HfTi₃Cu₂ [P4mm], (110) surface, 4.2 Å slab
functional: HISS
computed bandgap energy: 0.00 eV

LaRuPdSi₂ [I-4m2], (100) surface, 12.3 Å slab
functional: r²SCAN
computed bandgap energy: 0.00 eV

Au2AgZn [R-3m], (10-10) surface, 8.4 Å film
functional: HSE06
computed bandgap energy: 0.00 eV

double perovskite Ba₂CdTeO₆
functional: PBEsol
computed bandgap energy: 1.11 eV
lab value: Ba2CdTeO6 (I4/m): band gap = 3.3 eV (powder, diffuse reflectance)

Ti₂NiAs [P2₁/m]
functional: HSE06
computed bandgap energy: 0.00 eV

Fe₅Co₃PdNi [P4mm], (110) surface, 5.7 Å slab
functional: HSE06
computed bandgap energy: 0.00 eV

Ag₂PbTe₃ [Cm]
functional: r²SCAN
computed bandgap energy: 0.00 eV

Na₂TlAs [P2₁/m], (010) surface, 11.3 Å slab
functional: optB86b-vdW
computed bandgap energy: 0.51 eV

Pt2PdCu3 [P4/mmm]
functional: r²SCAN
computed bandgap energy: 0.00 eV

WTiSi2C4 [P3m1]
functional: N12
computed bandgap energy: 0.00 eV

Ca₂AlF₈ [C2/m], (100) surface, 8.8 Å slab
functional: HISS
computed bandgap energy: 0.00 eV

MoCoRhCu [I-4m2]
functional: HSE06
computed bandgap energy: 0.00 eV

CaLaPt₄In₂ [P-6m2], (11-20) surface, 6.9 Å slab
functional: HISS
computed bandgap energy: 0.00 eV

CaMgAgGaSe₄ [I-4]
functional: SOGGA
computed bandgap energy: 1.36 eV

Sn₅SiC₂ [Pm]
functional: PBEsol
computed bandgap energy: 0.00 eV

CaLaSe₂ [I4₁/amd]
functional: HISS
computed bandgap energy: 0.00 eV

Hg4Zn2Se3S3 [Cm]
functional: HSE06
computed bandgap energy: 0.42 eV

NiSe [P42/mnm]
functional: HSE06
computed bandgap energy: 0.00 eV

Sc3Pt2Ga3 [P-62m], (10-10) surface, 18.3 Å film
functional: HSE06
computed bandgap energy: 0.00 eV

Au3Ag2CuIn2 [Cm], (010) surface, 6.0 Å film
functional: HSE06
computed bandgap energy: 0.00 eV

CrAu8 [I4/mmm], (100) surface, 8.6 Å film
functional: HSE06
computed bandgap energy: 0.00 eV

Ga2PSb [I-42d], (110) surface, 16.3 Å film
functional: HISS
computed bandgap energy: 1.64 eV

Pd [Fm-3m]
functional: vdW-DF-C09
computed bandgap energy: 0.00 eV
lab value: band gap = 0 eV (a metal, no gap)

Rb2PdBrCl2I [Amm2]
functional: DD-RSH-CAM
computed bandgap energy: 4.18 eV